Simulation summary

As measured, CaF2 (Fm-3m) has a = 5.45 Å. PBE0 gives cubic calcium fluoride a cell parameter a of 5.464 Å.

In experiments on K3SbS4 (Cmc21), a = 10.712, b = 11.289, c = 7.705 Å (diffraction, on the paper's own axes). revPBE+D3 predicts that orthorhombic potassium thioantimonate (Cmc21) has a cell parameter a of 10.557 Å, a b of 11.091 Å and a c-axis length of 7.612 Å.

Measurements on TlS (I4/mcm) find a = 7.79, c = 6.79 Å (tetragonal). BEEF-vdW gives tetragonal thallium monosulfide (I4/mcm) a cell parameter a of 8.069 Å and a c-axis length of 7.044 Å.

As measured, AlN (F-43m) has a highest zone-centre phonon of 646 cm⁻¹ (film, infrared spectroscopic ellipsometry). OFR2 predicts that w-aluminum nitride (remark: without LO-TO splitting) has an ω_max(Γ) of 716 1/cm.